Computed values

Ti4AgCu3 [Amm2] / RPBE / D(E) averaged from about 0.2 eV below to about 0.2 eV above EF: 0.607 states/eV per atom
orthorhombic Y₃BiO₄Se₂ [Amm2, no. 38] / r2SCAN / cell volume per atom: 17.8 Å³/atom
orthorhombic MgGeP₂ [Pna2₁, no. 33] / r2SCAN (remark: doubtful) / CBM effective mass: 0.45 m0
calcite-type ScBO₃, (0001) biaxial strain, ε = +3.6% / PBE / theoretical band-gap energy: 3.84 eV
monoclinic Mg₃MnO₄ [C2/m, no. 12], uniaxial [001] strain of -0.75% / PBEsol / magnetization M: 0.00 μB per atom
triclinic Te₂Se₇ [P1, no. 1] / HSE06@PBE / theoretical band-gap energy: 0.69 eV
rhombohedral CoNi₂Cu₂ [R3m, no. 160] / EAM (force field) / isotropic shear modulus μ (Hill approximation): 72.14 GPa / Hill-averaged Young's modulus: 186.4 GPa / C11: 272.6 GPa / C12: 102.5 GPa / C13: 77.55 GPa / C33: 285.8 GPa
rhombohedral AlH₃ [R3̄c, no. 167], (0001) biaxial strain, ε = -0.8% / PBEsol / theoretical band-gap energy: 2.39 eV; vs experiment: unstrained AlH3 (R-3c): optical gap = 3.72 eV (powder, UV-vis diffuse reflectance absorption edge)
cubic AgSe [F4̄3m, no. 216] / r2SCAN (remark: doubtful: it includes the strain energy of another functional's geometry) / enthalpy of formation: 0.09 eV/atom
monoclinic ordered PdNiGe₀.₅Si₁.₅ [Pm, no. 6] / r2SCAN / D(E) averaged from about 0.2 eV below to about 0.2 eV above EF: 0.284 states/eV per atom
TaMoRuCo [Pmmm] / PBEsol / cell volume per atom: 14.0 Å³/atom
hexagonal NiBN₂ [P6̄m2, no. 187] / rVV10 / D(EF): 0.404 states/eV per atom
orthorhombic Mn₂B₂C [Cmcm, no. 63] / PBE / magnetization M: 0.96 μB per atom
BaCaMn2O6 [P-6m2] / PET-OMat-S (machine-learned potential) / cell volume per atom: 13.4 Å³/atom
tetragonal ordered In₀.₅Al₀.₅P [P4̄m2, no. 115], uniaxial [110] strain of -0.5% / PET-OMAD-S+D3(BJ) (machine-learned potential) / min. optical phonon freq. at Γ (imag. as negative): 83.10 cm⁻¹
trigonal ordered Cd₀.₅Mg₀.₅S₀.₅Se₀.₅ [P3m1, no. 156] / PBE / enthalpy of formation: -0.98 eV/atom
tetragonal Cu₂TlSe₂ [I4/mmm, no. 139], in the unit cell of Cu₂TlTe₂ / r2SCAN / average nearest-neighbor distance: 2.736 Å / average distance from the Se site to its 4 nearest neighbors: 2.490 Å
GaAl3N4 [P-43m], at 4 GPa / PBEsol / cell volume per atom: 10.5 Å³/atom
rhombohedral CaZnNI [R3m, no. 160] / HSE06@PBE / theoretical direct band gap: 0.920 eV
rhombohedral Au₅Zn [R32, no. 155] / LDA (remark: doubtful: it includes the strain energy of another functional's geometry) / enthalpy of formation: -0.08 eV/atom
hcp Mn [P6₃/mmc, no. 194] / SevenNet-l3i5 (machine-learned potential) / ΔE relative to P4132: -9.95 meV atom⁻¹
monoclinic Ta₂MoC₃ [C2/m, no. 12], uniaxial [001] strain of -0.75% / PET-OMat-S (machine-learned potential) / strain energy: 0.870 meV atom⁻¹ / longitudinal stress in uniaxial tension (+) or compression (−): -3.393 GPa
monoclinic ordered NiGe₀.₅Si₀.₅ [P2₁/c, no. 14] / PBE / lattice parameter a: 6.702 Å / b: 5.791 Å / cell parameter along the c axis: 5.354 Å / ρ: 6.972 g/cm3 / average nearest-neighbor distance: 2.320 Å / angle β between the conventional lattice vectors a and c: 90.04 degrees
Al2SeS [P-6m2], -2.4% biaxial strain in the (0001) plane / PBE+D3(BJ) (remark: without LO-TO splitting) / highest phonon wavenumber at q = 0 (without LO–TO splitting): 500 cm⁻¹